According to DFT-r2SCAN, CsCl-type TiTc has a volume of 14.8 A^3/atom. In experiments on TiTc (Pm-3m), the volume is 15.04 Å³/atom (diffraction).

According to DFT-PBEsol, BaCd in Pm3̄m has a volume of 35.7 A^3/atom.

According to DFT-PBEsol, silicon-II has an ab-plane electron-phonon resistivity at 300 K of 5.383 μΩ-cm, a phonon-induced electrical resistivity in the c direction at 300 K of 6.946 μΩ-cm, an electron-phonon coupling constant λ of 0.675 and a conduction-electron mean free path at 300 K of 12.41 nm.

According to DFT (LDA), MgZnSSe in P3m1 has a Voigt–Reuss–Hill shear modulus of 22.69 GPa, an E_Hill of 60.96 GPa, a C11 of 95.91 GPa, a C12 of 49.82 GPa and a C13 of 43.45 GPa.